At the GGA-PBE level, cubic Ni3Pd (space group Fm-3m, cubic) (at 3 GPa) shows an average volume per atom of 12.0 A^3/atom.

At the GGA-PBEsol level, tetragonal Al6NbTa (space group P4/mmm, tetragonal) (-1% biaxial strain in the (001) plane) shows a computed band gap Eg of 0.00 eV.

At the GFN1-xTB (tight binding) level, rhombohedral Co4GeSi3 (space group R3, rhombohedral) (+2% uniaxial strain along [11-20]) shows an average volume per atom of 11.7 A^3/atom.

At the r2SCAN+rVV10 level, tetragonal MnNa2F4 (space group I4/mmm, tetragonal) shows a computed band gap Eg of 2.01 eV.

According to GW (G0W0 from PBEsol), rhombohedral Al2PSb (space group R3m, rhombohedral) (at 2 GPa) has a computed Eg^dir of 1.214 eV.

At the GGA-PBE level, rhombohedral Fe3TiO6 (space group R3, rhombohedral) (-1% biaxial strain in the (0001) plane) shows a unit-cell edge length a of 5.012 Å, a unit cell dimension c of 14.16 Å, a density of 5.037 g/cc, a mean nearest-neighbour distance of 1.928 Å, a shortest Fe–neighbor distance in the first coordination shell of 1.932 Å and a distance from iron to the furthest atom in its first coordination sphere of 2.165 Å.

Measurements on unstrained BeCl2 (Ibam) find a volume of 22.58 Å³/atom (diffraction). According to PET-OMAD-S+D3(BJ) (machine-learned potential), trigonal beryllium chloride (BeCl2) (space group P-3m1, trigonal) (+1.6% uniaxial strain along [1-100]) has an average volume per atom of 16.7 A^3/atom.

At the r²SCAN level, Ca2Fe2SiO7 (space group P21) shows a largest single-site spin moment (m_max) of 3.980 μB.

According to LDA (VWN), cubic Ag3Li (space group Pm-3m, cubic) (remark: doubtful) has a N(E) within ~0.2 eV of EF of 0.338 states/eV per atom and an average electron speed at the Fermi level of 9.378 10⁵ m/s.

According to r²SCAN, tetragonal Pd4CaBaSb4 (space group I4/mmm, tetragonal) has a N(E) within ~0.2 eV of EF of 0.325 states/eV per atom.

According to GGA-PBE, rhombohedral B2NP (space group R3m, rhombohedral) (+0.75% biaxial strain in the (0001) plane) has a unit-cell edge length a of 2.936 Å, a unit cell dimension c of 14.44 Å, a density of 3.077 g/cc, a mean nearest-neighbour distance of 1.699 Å, a shortest P–neighbor distance in the first coordination shell of 1.863 Å and a distance from phosphorus to the furthest atom in its first coordination sphere of 1.962 Å.

At the rigid-ion Morse (force field) level, orthorhombic Ti2CaBaO6 (space group Imm2, orthorhombic) (remark: doubtful) shows a lowest Γ-point phonon frequency excluding acoustic modes (imaginary reported as negative) of 45.25 cm⁻¹.

At the SevenNet-l3i5 (machine-learned potential) level, hexagonal W3CsO9 (space group P6/mmm, hexagonal) (+0.5% uniaxial strain along [0001]) shows an average volume per atom of 14.8 A^3/atom.

At the GGA-PBEsol level, orthorhombic Al4PtCoCu2 (space group Cmmm, orthorhombic) (-2% biaxial strain in the (100) plane) shows a unit-cell edge length a of 6.096 Å, a b lattice parameter of 11.55 Å, a unit cell dimension c of 2.905 Å, a density of 7.942 g/cc, a mean nearest-neighbour distance of 2.509 Å and a shortest Pt–neighbor distance in the first coordination shell of 2.613 Å.

According to GGA-PBEsol, hexagonal Bi3Ni4Sb (space group P-6m2, hexagonal) has a N(E) within ~0.2 eV of EF of 0.626 states/eV per atom.

At the PET-OMat-S (machine-learned potential) level, orthorhombic Ir2NbZr (space group Amm2, orthorhombic) shows an average volume per atom of 17.5 A^3/atom.